Computed values

Measurements on AgAlO2 (Pna21) find a = 5.431, b = 6.98, c = 5.375 Å (diffraction, on the paper's own axes). According to r²SCAN, AgAlO2 (space group Pna21) (+1% uniaxial strain along [010]) has an a of 5.372 Å, a unit cell dimension b of 7.038 Å, a cell length c of 5.397 Å, a crystallographic density Dx of 5.431 g/cm³, an average nearest-neighbor distance of 1.908 Å and a shortest Al nearest-neighbour distance of 1.755 Å.
When Cu2O (cuprite, Pn-3m) is measured, the formation enthalpy is -168.6 kJ/mol (298 K). According to RPA@r2SCAN, Cu2O (space group No. 136) (remark: doubtful: it includes the strain energy of another functional's geometry) has a ΔEf of -0.30 eV atom⁻¹.
According to GGA-PBEsol, Ti2MoCo6Ni3 (space group R3m) (remark: without LO-TO splitting) has a top zone-centre optical mode of 308 cm^-1.
As measured, Mn2N (P63/mmc) has a = 2.83 Å (ζ, hP3). As measured, Mn2N (phase not stated) has a density of 6.572 g/cm³ (X-ray density). At the r²SCAN level, Mn2N (space group No. 194) shows an a of 2.606 Å, a cell length c of 8.760 Å, a crystallographic density Dx of 7.985 g/cm³ and an average nearest-neighbor distance of 1.946 Å.
According to r²SCAN, Co2Rh2NiAg (space group No. 38) has a N(E) within ~0.2 eV of EF of 0.708 states/eV per atom, a degree of spin polarisation around EF of -53.09 % and a max. atomic spin moment ms of 2.128 μB.
According to rev-vdW-DF2, SbTeSe4 (space group No. 15) (+0.75% biaxial strain in the (001) plane) has a N(E) within ~0.4 eV of EF of 0.383 states/eV per atom, an energy relative to the unstrained structure of 0.681 meV/atom and a mean in-plane stress σ∥ (positive = tensile) of 0.579 GPa.
At the r2SCAN+D3(BJ) level, ordered SbSe1.5S0.5 (space group No. 8) shows a computed band-gap energy of 1.05 eV.
At the CHGNet 0.3.0 (machine-learned potential) level, Ca2FePbO6 (space group No. 87) (remark: not the ground state) shows a lowest zone-center optical phonon frequency (negative if imaginary) of -160.3 cm^-1.
At the r2SCAN+rVV10 level, NbSn2S5Se (space group No. 156) shows a computed band-gap energy of 0.00 eV.
At the PET-OMat-S (machine-learned potential) level, Ge3ZnS3Se (space group No. 160) (remark: doubtful: it relaxed to a cell whose proportions differ from the given one's by over 8%) shows a volume of 22.2 Å³ per atom.
At the PBEsol+SOC level, KUCuS3 (space group Cmcm) (+0.5% uniaxial strain along [001]) shows a N(E) within ~0.4 eV of EF of 0.846 states/eV per atom, a max. atomic spin moment ms of 1.632 μB and a largest single-atom μ_orb (magnitude) of 2.256 μB.
According to GGA-PBEsol, BaAuZn2Pb (space group No. 107) has a ΔEf of -0.38 eV atom⁻¹.
In experiments on GeI2 (P63mc), c = 13.33 Å (Cd(OH)Cl type (C27)). At the r2SCAN+rVV10 level, GeI2 (space group P63mc) shows a crystallographic density Dx of 5.071 g/cm³, an average nearest-neighbor distance of 3.001 Å, an a of 4.222 Å, a cell length c of 13.85 Å and a ⟨d⟩ from the I site to its 3 NNs of 3.001 Å.
According to GGA-PBEsol, Zn4HgS4Te (space group No. 8) has a directionally averaged hole effective mass (harmonic mean) of 0.449 m₀.
At the vdW-DF level, SrPdAgAsSb (space group No. 129) shows a N(E) within ~0.2 eV of EF of 0.428 states/eV per atom.
Experimentally, unstrained GaAs0.2Sb0.8 (alloy, F-43m) has a band gap of 0.68 eV (polycrystal, 300 K, optical). According to HSE, ordered GaAs0.2Sb0.8 (space group No. 82) (+0.75% biaxial strain in the (110) plane) has a computed band-gap energy of 0.66 eV.
According to MACE-MPA-0 (machine-learned potential), ZnWN2 (space group No. 186) has a ΔEf of -0.25 eV atom⁻¹.
At the GGA-PBEsol level, TiMoCo6 (space group No. 187) (at 4 GPa) shows a N(E) within ~0.2 eV of EF of 0.911 states/eV per atom.
At the GGA-PBEsol level, Sc6NiPt3Cu6 (space group No. 174) (at 1.5 GPa) shows a volume of 16.2 Å³ per atom.
At the M06-SX level, La2Bi4O8BrCl (space group I4/mmm) shows a computed band-gap energy of 2.36 eV.
At the BEEF-vdW level, Hf7SiC2N2 (space group No. 25) shows a volume of 15.7 Å³ per atom.
According to MACE-MPA-0 (machine-learned potential), Sr2ScIn3O8 (space group R-3m) has a lowest zone-center optical phonon frequency (negative if imaginary) of 90.00 cm^-1.
According to SevenNet-l3i5 (machine-learned potential), Ag12AuIn3 (space group No. 123) (remark: without LO-TO splitting) has a top zone-centre optical mode of 133 cm^-1.
As measured, unstrained In7Te10 (R32) has a volume of 35.52 Å³/atom (diffraction). According to MACE-MPA-0 (machine-learned potential), In7Te10 (space group No. 155) (+0.75% biaxial strain in the (0001) plane) has a volume of 40.0 Å³ per atom.
At the evGW@r2SCAN level, SnPbGe4Si10 (space group No. 38) (+0.75% biaxial strain in the (010) plane) shows a computed band-gap energy of 0.74 eV.
At the HSE level, K5AgO2Po (space group No. 123) shows an elastic stiffness c13 of 15.24 GPa, an elastic stiffness c33 of 42.88 GPa, an elastic stiffness c44 of 7.39 GPa, a ν_VRH of 0.300, a longitudinal sound speed in the polycrystalline material of 3.324 km s⁻¹ and an aggregate shear-wave velocity VS of 1.778 km s⁻¹.
According to MACE-MPA-0 (machine-learned potential), Ti3MoCo2Si3 (space group Amm2) has a volume of 13.6 Å³ per atom.
At the SCAN level, β-ZrSi shows a N(E) within ~0.2 eV of EF of 0.253 states/eV per atom and a mean carrier speed at the Fermi energy of 5.054 10⁵ m/s.
At the GW (G₀W₀@HSE06) level, LiBa2CuAs2 (space group No. 187) (on the lattice of LiBa2CuP2) shows a computed band-gap energy of 0.79 eV.
At the mBEEF level, ScInGaCoO6 (space group No. 146) (remark: doubtful) shows an effective mass of electrons of 2.67 m₀.
At the LC-ωPBE level, FeNO4 (space group No. 5) shows a max. atomic spin moment ms of 4.170 μB.
At the r²SCAN level, Cs4Ca4AsPSb2 (space group No. 39) (at 3 GPa) shows an a of 10.22 Å, a unit cell dimension b of 10.22 Å, a cell length c of 16.41 Å, a crystallographic density Dx of 4.035 g/cm³, an average nearest-neighbor distance of 3.146 Å and a shortest Cs nearest-neighbour distance of 3.596 Å.